At the LDA level, CaCAs₂ (space group R-3m) shows a volume of 28.1 Å³/atom.
At the PBEsol level, Nb₄Al₂CN (space group P-3m1) shows a volume of 14.1 Å³/atom.
According to PET-MAD-S 1.6 (machine-learned potential), marcasite-type RuSb2 (space group Pnnm) has a volume of 21.6 Å³/atom. As measured, it has a volume of 21.05 Å³/atom (diffraction).
According to r²SCAN, vacancy-ordered double perovskite cesium hexabromotellurate(IV) has a volume of 37.6 Å³/atom. Experimentally, it has a volume of 35.85 Å³/atom (diffraction).
At the PBEsol level, B2 ScZn (space group Pm-3m) shows a volume of 18.0 Å³/atom. When it is measured, the volume is 18.80 Å³/atom (diffraction).
According to PBEsol, gamma-magnesium silver antimonide (at 6 GPa) has a volume of 21.0 Å³/atom. As measured, MgAgSb (I-4c2) at ambient pressure has a volume of 22.27 Å³/atom (diffraction).
According to rSCAN, cubic cadmium(II) telluride has a volume of 35.3 Å³/atom. Experimentally, it has a volume of 34.01 Å³/atom (diffraction).
At the PBE+D3(BJ) level, 6H-SiC (space group P63mc) (-1.5% uniaxial strain along [0001]) shows a volume of 10.2 Å³/atom. In experiments on unstrained SiC (6-layer polytype, P63mc), the volume is 10.36 Å³/atom (diffraction).
According to PBEsol, zinc-blende CdSe (space group F-43m) (-0.8% uniaxial strain along [001]) has a volume of 28.2 Å³/atom. Measurements on unstrained CdSe (P63mc) find a volume of 28.05 Å³/atom (diffraction).
According to r²SCAN, Mo₃Ag (space group Cmmm) has a volume of 16.0 Å³/atom.
At the PBEsol level, LiCu₂Si (space group Fm-3m) shows a volume of 11.5 Å³/atom. As measured, LiCu2Si (Fm-3m) has a volume of 12.04 Å³/atom (diffraction).
According to r²SCAN, B2 YZn (space group Pm-3m) (-1.5% uniaxial strain along [001]) has a volume of 22.6 Å³/atom. Measurements on unstrained YZn (Pm-3m) find a volume of 22.90 Å³/atom (diffraction).
At the PW91 level, D022 vanadium trialuminide (+3% biaxial strain in the (001) plane) shows a volume of 15.6 Å³/atom.
At the r²SCAN level, GaBAs2 (space group R3m) (-0.75% biaxial strain in the (0001) plane) shows a volume of 17.9 Å³/atom.
At the PBEsol level, BaPbSe₂ (space group P4/mmm) shows a volume of 32.0 Å³/atom.
According to MACE-MPA-0 (machine-learned potential), NbTi₃N₄ (space group Cmmm) has a volume of 9.9 Å³/atom.